First-principles data

- CuGaS$_{2}$ in Amm2, #38: WC formation energy -0.57 eV per atom
- Sn$_{3}$S$_{4}$Se$_{2}$ in P3m1, #156: LDA theoretical band gap 0.63 eV
- GeCrTe$_{3}$ in R-3, #148, (0001) in-plane biaxial strain of -1%: PBE+D3(BJ) lattice constant a 6.752 Å, lattice constant c 19.95 Å, density 6.419 g/cm³, mean distance to the nearest neighbour 2.582 Å, shortest distance from Te to its first shell of neighbours 2.593 Å, longest distance from Te to its first shell of neighbours 2.734 Å; vs observed: unstrained GeCrTe3 (trigonal, R-3): density 6.091 g/cm³ (293 K, calculated from X-ray cell); unstrained GeCrTe3 (R-3): a = 6.817, c = 20.532 Å (polycrystal, X-ray diffraction)
- Co$_{3}$Ni$_{2}$Si$_{10}$ in R-3m, #166, under uniaxial strain of -3% in the [1-100] direction: PBEsol density of states within about 0.4 eV of the Fermi level 0.231 states/eV per atom, energy relative to the unstrained cell 7.776 meV/atom, uniaxial stress, positive in tension -6.685 GPa
- Eu$_{2}$IrRhGe$_{2}$ in Pmc2$_{1}$, #26: PBE+U volume 20.6 Å³ per atom
- TiGeSi2O8 in P3m1, at 20 GPa: PBEsol+U hole mass (harmonic mean over directions) 1.736 m_e
- CrTaN$_{2}$ in R-3m, #166: HSE06 largest spin moment on one atom 2.223 μB
- SiP, freestanding sheet: PBE electron affinity 3.90 eV
- CdHgTe2 in P3m1, +1.5% biaxial strain in the (0001) plane: HSE06 theoretical smallest direct gap 0.290 eV
- Ga$_{2}$AlAs$_{3}$ in P3m1, #156: HSE06@PBE theoretical smallest direct gap 1.267 eV
- Nb$_{2}$GeAs in P6$_{3}$/mmc, #194: MACE-MPA-0 (machine-learned potential) (remark: doubtful: it relaxed to a cell whose proportions differ from the given one's by over 8%) elastic constant C44 120.8 GPa, Poisson's ratio (Hill average) 0.319, longitudinal speed of sound in a polycrystal 5.319 km/s, transverse speed of sound in a polycrystal 2.741 km/s, elastic Debye temperature 348.8 K
- CdZnSSe in Pmm2, #25: r²SCAN formation energy -0.83 eV per atom